First-principles data

According to r²SCAN+rVV10, CsSiPTe (I-4) has a theoretical smallest valence-to-conduction band separation at the same k-point of 1.93 eV.
At the HSE level, HfH2Br2 (P-3m1) shows a theoretical smallest valence-to-conduction band separation at the same k-point of 1.80 eV.
According to HSE, Y2W3O12 (yttrium tungstate) (C2/c) has a theoretical smallest valence-to-conduction band separation at the same k-point of 5.32 eV.
At the r²SCAN level, Ta2NbN5 (Cmcm) shows a theoretical smallest valence-to-conduction band separation at the same k-point of 1.43 eV.
At the HSE level, PtI2 (platinous iodide) (P21/c) shows a theoretical smallest valence-to-conduction band separation at the same k-point of 1.84 eV.
According to HSE, wurtzite-derived Zn2PN3 has a theoretical smallest valence-to-conduction band separation at the same k-point of 4.97 eV.
According to HSE, Cd3Li2SiAs4 (C2) has a theoretical smallest valence-to-conduction band separation at the same k-point of 0.91 eV.
At the r²SCAN+rVV10 level, NbNaTe2 (P-6m2) shows a theoretical smallest valence-to-conduction band separation at the same k-point of 1.00 eV.
According to HSE, InBiCs2Br6 (R-3) has a theoretical smallest valence-to-conduction band separation at the same k-point of 1.25 eV.
According to HSE, BiH3F6 (R3) has a theoretical smallest valence-to-conduction band separation at the same k-point of 8.07 eV, a mass density of 4.32 g/cm^3 and a formation energy with respect to competing phases of 17 meV atom⁻¹.
At the HSE level, AuCN (gold monocyanide) (P6mm) shows a theoretical smallest valence-to-conduction band separation at the same k-point of 2.34 eV.
At the HSE level, ScBi2O4Cl (P4/mmm) shows a theoretical smallest valence-to-conduction band separation at the same k-point of 2.86 eV.
At the r²SCAN level, Na2BeF4 (disodium tetrafluoroberyllate) (P21/c) shows a theoretical smallest valence-to-conduction band separation at the same k-point of 7.85 eV.
According to HSE, NaInAl2Te4 (I422) has a theoretical smallest valence-to-conduction band separation at the same k-point of 2.38 eV.
According to HSE, VO (vanadium(II) oxide) (Pmmn) has a theoretical smallest valence-to-conduction band separation at the same k-point of 3.59 eV.
According to HSE, Cu2YLuS4 (P3m1) has a theoretical smallest valence-to-conduction band separation at the same k-point of 3.06 eV.
According to HSE, Cd7Te6Br2 (P-4m2) has a theoretical smallest valence-to-conduction band separation at the same k-point of 1.64 eV.
At the r²SCAN+rVV10 level, AlInNa2Te4 (I-42m) shows a theoretical smallest valence-to-conduction band separation at the same k-point of 1.35 eV.
At the HSE level, ZrSn6F16 (C2/c) shows a theoretical smallest valence-to-conduction band separation at the same k-point of 5.00 eV.
According to r²SCAN, K4O3 (I4/mcm) has a theoretical smallest valence-to-conduction band separation at the same k-point of 2.27 eV.
According to HSE, Ba2CaNbO6H (Cm) has a theoretical smallest valence-to-conduction band separation at the same k-point of 5.06 eV.
At the HSE level, Rb6O2Te (P-31m) shows a theoretical smallest valence-to-conduction band separation at the same k-point of 1.93 eV.
According to HSE, ZnNH (zinc imide) (P4/nmm) has a theoretical smallest valence-to-conduction band separation at the same k-point of 2.37 eV.
At the r²SCAN+U level, MnNaIO6 (P312) shows a theoretical smallest valence-to-conduction band separation at the same k-point of 2.69 eV.
At the HSE level, CuZn2AlS4 (Pmn21) shows a theoretical smallest valence-to-conduction band separation at the same k-point of 3.22 eV.
As measured, CuI (F-43m) has a band gap of 3.0 eV (approximate). According to HSE, CuI (P3m1) has a theoretical smallest valence-to-conduction band separation at the same k-point of 2.41 eV.
At the HSE level, Li2GeSe3 (Cmc21) shows a theoretical smallest valence-to-conduction band separation at the same k-point of 2.90 eV, a mass density of 3.74 g/cm^3 and a formation energy with respect to competing phases of 6 meV atom⁻¹.
According to HSE, YOBr (P4/nmm) has a theoretical smallest valence-to-conduction band separation at the same k-point of 5.60 eV.
According to HSE, Cd2SeCl2 (P-3m1) has a theoretical smallest valence-to-conduction band separation at the same k-point of 2.26 eV.
At the HSE level, CsAsO2 (caesium metaarsenite) (Pbcm) shows a theoretical smallest valence-to-conduction band separation at the same k-point of 5.09 eV.
According to HSE, Ti2CaSrO6 (Pmc21) has a theoretical smallest valence-to-conduction band separation at the same k-point of 3.90 eV.
As measured, AgSbO3 (Fd-3m) has a band gap of 2.3 eV (powder, spectroscopic ellipsometry). At the HSE level, AgSbO3 (Fd-3m) shows a theoretical smallest valence-to-conduction band separation at the same k-point of 2.12 eV.